Al4SiC4 in Pnma, orthorhombic by HSE06 => computed band gap 2.04 eV; vs expt.: Al4SiC4 (hexagonal, P63mc): band gap 2.4 eV (single crystal, UV-Vis-NIR transmittance)
PbGa2Br4 in Cmmm, orthorhombic by HSE06 => computed band gap 1.82 eV